First-principles data

crystal; symmetry; theory; remark; volume per atom [Å3/atom]; expt.
tetragonal RhNiSi2; P4mm, tetragonal; SevenNet-l3i5 (machine-learned potential); doubtful: it relaxed to a cell whose proportions differ from the given one's by over 8%; 12.6; -
orthorhombic Bi2Te2Se; Immm, orthorhombic; vdW-DF-cx; -; 32.9; -
trigonal Hg3Sb2AsP3; P31m, trigonal; vdW-DF2; -; 33.8; -
CaMg2Sb2; P-3m1; DFT (PBEsol); -; 27.8; volume = 28.51 Å³/atom (diffraction)
tetragonal Rh2PdAuNi4Ge4; I4mm, tetragonal; SOGGA; -; 13.1; -
tetragonal Mo4N3; I4/mmm, tetragonal; r2SCAN meta-GGA; -; 11.0; -
cubic Ru3Si; Fm-3m, cubic; HSE06 hybrid DFT; -; 13.5; -
triclinic Mg2Zn3CdS2Se4; P1, triclinic; HSE06 hybrid DFT; -; 23.9; -